DFT results

As measured, NbC (Fm-3m) at ambient pressure has a zone-centre TO phonon of 17 THz (zone-centre optical mode, TO and LO not distinguished). Calculations on cubic niobium carbide (at 4 GPa) with DFT-PBEsol (remark: without LO-TO splitting) yield a highest zone-center phonon of 555 cm-1.
With DFT-PBEsol, we obtain for sodium oxide (No. 225) a Poisson's ratio (Hill average) of 0.229, a longitudinal speed of sound in a polycrystal of 6.123 km/s, a transverse speed of sound in a polycrystal of 3.630 km/s and an elastic Debye temperature of 495.6 K.
With DFT-PBEsol, we obtain for GaAl2PSb2 (Cm) (on the lattice of GaAl2AsSb2) (remark: doubtful) a hole mass (harmonic mean over directions) of 0.150 m_e.
With DFT-PBEsol, we obtain for Al₂GaP₂As (No. 119) a density of 3.412 g/cm³, a mean distance to the nearest neighbour of 2.384 Å, a lattice constant a of 3.909 Å, a lattice constant c of 16.60 Å and a mean distance from the Al site to its 4 nearest neighbours of 2.405 Å.
When unstrained BaSe (Fm-3m) is measured, the band gap is 3.7 eV. Calculations on rock-salt barium selenide (under uniaxial strain of -3% in the [111] direction, other dimensions fixed) with WC yield a calculated band gap of 1.73 eV.
Calculations on NaH (Fm-3m) (at 6 GPa) with PET-OMAD-S (machine-learned potential) yield a shear modulus (Hill average) of 23.11 GPa, a Young's modulus (Hill average) of 58.22 GPa, an elastic constant C11 of 89.50 GPa, an elastic constant C12 of 15.72 GPa, an elastic constant C44 of 16.75 GPa and a Poisson's ratio (Hill average) of 0.259.
With DFT-PBEsol, we obtain for AuPd₂In (No. 164) (with the lattice vectors of AuAg₂In) a mean distance to the nearest neighbour of 2.867 Å and a mean distance from the Pd site to its 12 nearest neighbours of 2.954 Å.
With revPBE, we obtain for B2 YZn (No. 221) a density of states within about 0.2 eV of the Fermi level of 1.104 states/eV per atom and a mean Fermi velocity of 3.199 10⁵ m/s.
Calculations on beta-lithium antimonide (under +5.4% shear between [001] and [110]) with DFT-PBEsol (remark: doubtful: differences from other cells or methods may come from unequal k-meshes, smearings or other settings) yield an electron effective mass of 0.36 m_e.
Calculations on InB3N4 (P-43m) with DFT-r2SCAN yield a shear modulus (Hill average) of 147.3 GPa, a Young's modulus (Hill average) of 375.9 GPa, an elastic constant C11 of 466.7 GPa, an elastic constant C12 of 186.1 GPa and an elastic constant C44 of 152.2 GPa.
With DFT-PBEsol, we obtain for lanthanum oxytelluride (No. 139) (+1.5% isotropic strain within the (001) plane) a strain normal to the (001) plane of -1.229 %.
With revPBE, we obtain for MgZn2S3 (I-4m2) an electron effective mass of 0.21 m_e.
Calculations on Cu₂RhPt (No. 139) with DFT-PBEsol yield a density of states within about 0.2 eV of the Fermi level of 1.518 states/eV per atom, a mean Fermi velocity of 2.542 10⁵ m/s, a shear modulus (Hill average) of 65.61 GPa, a Young's modulus (Hill average) of 179.3 GPa, an elastic constant C11 of 299.7 GPa and an elastic constant C12 of 185.6 GPa.
Calculations on AlBNAs (No. 160) (+1.6% isotropic strain within the (10-10) plane) with PET-OMAD-S (machine-learned potential) yield an energy relative to the unstrained cell of 6.450 meV/atom and a mean in-plane stress, positive in tension of 5.107 GPa.
Measurements on unstrained PbTe (cubic, Fm-3m) find a density of 8.2459 g/cm³. With DFT-PBEsol, we obtain for rock-salt lead telluride (+1.5% isotropic strain within the (001) plane) a density of 8.077 g/cm³, a mean distance to the nearest neighbour of 3.218 Å, a shortest distance from Te to its first shell of neighbours of 3.218 Å, a longest distance from Te to its first shell of neighbours of 3.270 Å and a strain normal to the (001) plane of -0.114 %.
When BeO (P63mc) at ambient pressure is measured, the volume is 6.90 Å³/atom (diffraction). With Tersoff (force field), we obtain for wurtzite beryllium oxide (No. 186) (at 5 GPa) a volume of 7.2 Å³/atom.
With optB88-vdW, we obtain for ordered Ga₀.₅Al₀.₅N (No. 156) (-2.4% isotropic strain within the (0001) plane) a volume of 10.8 Å³/atom.
With DFT-r2SCAN, we obtain for AgCuAl₃ (No. 156) a volume of 16.1 Å³/atom.
Calculations on Ti₂CuAg (No. 123) with PET-OMAD-S (machine-learned potential) yield a lowest optical phonon at the zone centre (negative if imaginary) of 93.79 cm⁻¹.
Calculations on MoPt2-type VPt₂ with DFT (LDA) yield a density of states within about 0.2 eV of the Fermi level of 0.668 states/eV per atom and a mean Fermi velocity of 4.749 10⁵ m/s.
With DFT-PBEsol, we obtain for YGa₂ (No. 191) (at 1 GPa) a density of states within about 0.2 eV of the Fermi level of 0.415 states/eV per atom, a mean Fermi velocity of 6.361 10⁵ m/s, a Drude plasma energy (mean over directions) of 4.897 eV, a Drude plasma energy (in the basal plane) of 5.190 eV, a Drude plasma energy (along c) of 4.250 eV and a resistivity times mean free path, ρλ (mean over directions) of 14.29 10⁻¹⁶ Ω m².
With DFT-PBEsol, we obtain for rock-salt scandium antimonide (No. 225) a resistivity at 300 K of 15.3 μΩ cm.
In experiments on unstrained BaF2 (fluorite, Fm-3m), the highest zone-centre phonon is 240.9 cm⁻¹ (single crystal, 300 K, Raman spectroscopy). Calculations on frankdicksonite (barium fluoride) (uniaxial strain ε = -1.5% along [110]) with DFT-PBEsol (remark: without LO-TO splitting) yield a highest zone-center phonon of 248 cm-1.
With DFT-PBEsol, we obtain for zinc selenide (+2% isotropic strain within the (111) plane) a lowest optical phonon at the zone centre (negative if imaginary) of 197.9 cm⁻¹.